Computed values

We ran PBEsol on the (100) surface of RbAgI2 (I-4m2) (9.0 Å film) and found that its surface energy per unit area is 0.15 J m-2.

We ran HSE06 on the (100) surface plane of HgCs$_2$ClBr$_3$ (#71) (10.9 Å thick) and found that its conduction band minimum below the vacuum level is 3.51 eV.

We ran LDA on Sn incorporated on the Mg sublattice in chalcopyrite magnesium silicon diphosphide (1 out of 10) and found that its calculated largest gap near E$_F$ is 0.991 eV and its calculated ε(lowest unoccupied) − ε(highest occupied) is 0.000 eV. As measured, undoped MgSiP2 (I-42d) has a band gap of 2.2 eV.

We ran PBEsol on Ti incorporated on the Sc sublattice in Zn$_4$RhSc (#216) (1 out of 4) and found that its net spin magnetic moment per cell is 1 μ_B and its largest atomic spin magnetic moment is 0.846 μ_B.

When Ag$_3$Y$_2$Ba (#123) is calculated with r2SCAN+rVV10 (remark: doubtful: it includes the strain energy of another functional's geometry), the ΔE$_f$ is -0.27 eV atom⁻¹.

We ran PBEsol on CuZr$_6$Te$_2$ (#189) and found that its volume is 20.8 Å³ per atom.

We ran r2SCAN on the (010) surface of MgAgCl3 (P21/m) (13.0 Å film) and found that its conduction band minimum below the vacuum level is 3.30 eV.

We ran vdW-DF2 on the (110) surface plane of MgCa$_4$ (#114) (19.9 Å thick) and found that its electronic density of states near the Fermi level (within about 0.2 eV) is 1.247 states/eV per atom.

When the (100) surface plane of Co$_4$HfAs$_2$ (#136) (7.0 Å thick) is calculated with HSE06, the total magnetic moment per atom is 1.00 Bohr magnetons per atom.

We ran r2SCAN+D3(BJ) on Cd incorporated on the Ga sublattice in GaBaBO$_3$F$_2$ (#176) (1 out of 6) and found that its ΔE$_{sub}$ is 4.76 eV.

When the (11-20) surface of W2RuIr4Cu (P3m1) (6.8 Å film) is calculated with HSE06, the electronic density of states near the Fermi level (within about 0.2 eV) is 0.633 states/eV per atom.

We ran PET-OMAD-S (machine-learned potential) on Sc$_6$As$_2$Se$_3$S (#5) and found that its bulk modulus is 88 GPa.